First-principles data

rhombohedral La₂Pd₆B (R3̄m); SevenNet-0 (machine-learned potential) (remark: doubtful: it relaxed to a cell whose proportions differ from the given one's by over 8%); mean atomic volume 18 A^3/atom
orthorhombic Zr₂ZnN (Cmcm); r2SCAN; mean atomic volume 16 A^3/atom
orthorhombic TaNbAu₂ (Cmm2); PBEsol; mean atomic volume 17 A^3/atom
triclinic LiBaBiI₃Cl₃ (P1); PBEsol; mean atomic volume 34 A^3/atom
monoclinic NiV₂Se₆ (C2/m); rVV10; mean atomic volume 21 A^3/atom
InAl2GaP3As (Pm); HSE06; mean atomic volume 22 A^3/atom
HgSnS (P3m1); PET-OMAD-S (machine-learned potential); mean atomic volume 25 A^3/atom
orthorhombic Co₃Ni (Pmmn); MEAM (force field); mean atomic volume 11 A^3/atom
monoclinic MgZn₂Cd₃SeSTe₄ (Cm); MACE-MPA-0 (machine-learned potential); mean atomic volume 31 A^3/atom
HfTa3Si2 (Fmm2); r2SCAN; mean atomic volume 17 A^3/atom
Mg3La3Au2In (P-62m); r2SCAN; mean atomic volume 26 A^3/atom
Ge3Si2C (Cm); PBEsol; mean atomic volume 18 A^3/atom
monoclinic Fe₂Pt₂PdMn₃ (C2/m); r2SCAN (remark: doubtful: it relaxed to a cell whose proportions differ from the given one's by over 8%); mean atomic volume 14 A^3/atom
orthorhombic TaNbWVS₈ (Pmm2); r²SCAN+D3(BJ); mean atomic volume 19 A^3/atom
trigonal MgLaCuAs₂ (P3m1); PET-MAD-S 1.6 (machine-learned potential); mean atomic volume 22 A^3/atom
monoclinic V₂WSi₅Ge (C2); MACE-MPA-0 (machine-learned potential); mean atomic volume 13 A^3/atom
monoclinic InGa₂AlS₆ (C2/c); r2SCAN; mean atomic volume 20 A^3/atom
Ta4Ru (I4/m); r²SCAN+D3(BJ); mean atomic volume 17 A^3/atom
rhombohedral potassium trifluorostannate(II) (R3̄); r2SCAN; mean atomic volume 19 A^3/atom [measured: KSnF3 (P-1): volume = 19.00 Å³/atom (293 K, diffraction)]
tetragonal Ta₆Mo (I4/mmm); PBEsol; mean atomic volume 17 A^3/atom
monoclinic Ru₃Pt₂Ag (Cm); r2SCAN; mean atomic volume 15 A^3/atom
monoclinic ZrVTe₄ (P2/m); r²SCAN+D3(BJ); mean atomic volume 28 A^3/atom
hexagonal TiVMo₂N₄ (P6̄m2); PET-OMat-S (machine-learned potential); mean atomic volume 10 A^3/atom
orthorhombic Al₃InO₄ (Amm2); B3PW91; mean atomic volume 14 A^3/atom